{"compound": "SbSAt", "space_group": "P2_1/m", "method": "r²SCAN", "directionally averaged hole effective mass (harmonic mean) [m0]": 1.292}
{"compound": "CsYRuH6", "space_group": "F-43m", "method": "N12", "remark": "without LO-TO splitting", "ω_max(Γ) [cm^-1]": 1722}
{"compound": "ordered Zr0.5Ti0.5Zn2", "space_group": "F-43m", "method": "r²SCAN", "remark": "without LO-TO splitting", "ω_max(Γ) [cm^-1]": 291}
{"compound": "GdTaO4", "space_group": "P2/c", "method": "PBEsol+U", "net spin moment [μ_B/atom]": 1.17, "observed": "GdTaO4 (C2/c): saturation moment per atom 1.147 μB (powder, saturating magnetisation at 2 K and 9 T)"}
{"compound": "Y2PtIn", "space_group": "P4/mmm", "method": "GGA-PBEsol", "remark": "without LO-TO splitting", "ω_max(Γ) [cm^-1]": 181}
{"compound": "Mg3Zn3SnO8", "space_group": "C2/m", "method": "r²SCAN", "ε_s": 14.4}
{"compound": "Sr2SnO4", "space_group": "Cmce", "system": "under 2.5 GPa", "method": "r²SCAN", "lowest q = 0 optical phonon frequency ν_opt (minus sign if imaginary) [cm^-1]": 31.83}
{"compound": "ordered Mg0.2Hg0.8Se0.6Te0.4", "space_group": "R3m", "method": "PET-MAD-S 1.6 (machine-learned potential)", "V/N [Å³ per atom]": 31.4}